DFT results

Nb<sub>2</sub>MnCoSb<sub>2</sub> (space group R3m, #160), +1.5% uniaxial strain along [11-20] by DFT (PBE) → average volume per atom 18 Å3/atom
cubic perovskite PbTiO<sub>3</sub>, started as Pm-3m by SCAN → average volume per atom 12 Å3/atom; vs observed: PbTiO3 (P4mm): volume = 12.66 Å³/atom (90 K, diffraction)
RhPt<sub>2</sub> (space group P-3m1, #164) by DFT (PBE) → average volume per atom 15 Å3/atom
PbGe<sub>4</sub> (space group I-4m2, #119) by DFT (PBEsol) → average volume per atom 26 Å3/atom
SrAl<sub>2</sub>PbO<sub>6</sub> (space group P4/mmm, #123), at 2 GPa by DFT (r2SCAN) → average volume per atom 11 Å3/atom
Cs<sub>6</sub>CoZnCl<sub>10</sub> (space group I-42m, #121) by MACE-MPA-0 (machine-learned potential) → average volume per atom 37 Å3/atom
MgSnO<sub>2</sub> (space group P2<sub>1</sub>/m, #11) by rev-vdW-DF2 → average volume per atom 16 Å3/atom
Pb<sub>2</sub>BiTaO<sub>6</sub> (space group Amm2, #38), -0.75% biaxial strain in the (001) plane by PET-OMat-S (machine-learned potential) → average volume per atom 18 Å3/atom